compound; symmetry; system; theory; remark; result; lab value
MnVO4; Cmmm; -2% biaxial strain in the (001) plane; PET-OMat-S (machine-learned potential); -; volume 9.8 Å³ per atom; -
hunchunite (Au2Pb); -; -1.6% biaxial strain parallel to (001); EAM (force field); -; "energy relative to the unstrained cell 3.235 meV/atom; mean in-plane stress, positive in tension -1.563 GPa"; -
rutile WO2; P42/mnm; -; PBE; -; formation energy -1.85 eV per atom; WO2 (P21/c): formation enthalpy -587 kJ/mol
monoclinic hafnium titanate (HfTiO4); C2/m, No. 12; -; PET-OMat-S (machine-learned potential); -; lowest optical phonon at the zone centre (negative if imaginary) -127.9 cm⁻¹; -
tetragonal Mg3PdCu8; P-4m2, No. 115; -; MACE-MPA-0 (machine-learned potential); -; volume 14.1 Å³ per atom; -
Li3SnC2; Imm2; -; HSE06@PBE; -; calculated smallest direct gap 1.385 eV; -
monoclinic Mg5CdO6; C2/m, No. 12; -; PBE; -; mean distance from the Cd site to its 6 nearest neighbours 2.301 Å; -
trigonal Pb2GeSn; P3m1, No. 156; -; PBE; -; "density of states within about 0.2 eV of the Fermi level 0.591 states/eV per atom; mean Fermi velocity 6.269 10⁵ m/s"; -
BaCuRuAs2; I-4m2; -; PBE; -; volume 21.7 Å³ per atom; -
orthorhombic Ti2NbVO8; Pmmm, No. 47; -1% biaxial strain parallel to (100); PBEsol; -; magnetic moment 0.14 μB per atom; -
tetragonal Ir2Pd2AlAs; P4mm, No. 99; -; PBEsol; -; "lattice constant a 3.853 Å; lattice constant c 6.204 Å; density 12.61 g/cm³; mean distance to the nearest neighbour 2.424 Å"; -
trigonal CrCdSTe; P3m1, No. 156; -; PET-OMat-S (machine-learned potential); -; volume 22.3 Å³ per atom; -
tetragonal MnAu2; I4/mmm, No. 139; -; r2SCAN; -; "density of states within about 0.2 eV of the Fermi level 0.323 states/eV per atom; spin polarisation near the Fermi level -16.28 %; largest spin moment on one atom 4.124 μB"; ordered moment 3 μB (CaC2 type, for Mn)
Si3C2Ge; P3m1; at 1.5 GPa; rev-vdW-DF2; -; "lattice constant a 3.020 Å; lattice constant c 20.79 Å; density 3.661 g/cm³; mean distance to the nearest neighbour 1.975 Å; shortest distance from Ge to its first shell of neighbours 2.492 Å; longest distance from Ge to its first shell of neighbours 2.531 Å"; -
WZ indium arsenide; -; [1-100]–[11-20] shear strain: +2.25%; PBEsol; -; lowest optical phonon at the zone centre (negative if imaginary) 38.01 cm⁻¹; -
orthorhombic Ru3Cu2NiAl6; Cmmm, No. 65; -; r2SCAN; -; calculated band gap 0.00 eV; -
cubic cesium lead chloride; -; -0.8% biaxial strain parallel to (111); PBEsol; -; "lattice constant a 5.605 Å; density 4.212 g/cm³; mean distance to the nearest neighbour 3.029 Å; shortest distance from Cl to its first shell of neighbours 2.802 Å; longest distance from Cl to its first shell of neighbours 2.802 Å; strain normal to the (111) plane 1.127 %"; "unstrained CsPbCl3 (Pm-3m): a = 5.605 Å (diffraction); unstrained CsPbCl3 (cubic perovskite, Pm-3m): density 4.168 g/cm³ (323 K, X-ray)"
WMoSe4; P-6m2; -1.5% uniaxial strain along [0001]; PBE+D3(BJ); -; mean transverse strain 0.099 %; -
Ta2CrC3; P-3m1; -; r2SCAN; -; volume 10.5 Å³ per atom; -
orthorhombic Sr2ZrSnO6; Amm2, No. 38; -; TPSS; doubtful: it includes the strain energy of another functional's geometry; formation energy -2.84 eV per atom; -
tetragonal BaSrOSe; P4/mmm, No. 123; pressure: 4 GPa; SevenNet-l3i5 (machine-learned potential); -; volume 25.9 Å³ per atom; -
Au4CuAgSn6; P3m1; -; PET-MAD-S 1.6 (machine-learned potential); -; volume 22.3 Å³ per atom; -
rhombohedral Ga5Bi; R-3m, No. 166; -; PBE; -; "mean distance to the nearest neighbour 2.787 Å; lattice constant a 4.199 Å; lattice constant c 27.28 Å; mean distance from the Ga site to its first shell of neighbours 2.930 Å"; -
orthorhombic Nb2TaGeO8; Pmm2, No. 25; -; PBEsol; doubtful: the average over energy may be far from the value at the Fermi level itself, and can even change the other way; density of states within about 0.4 eV of the Fermi level 0.358 states/eV per atom; -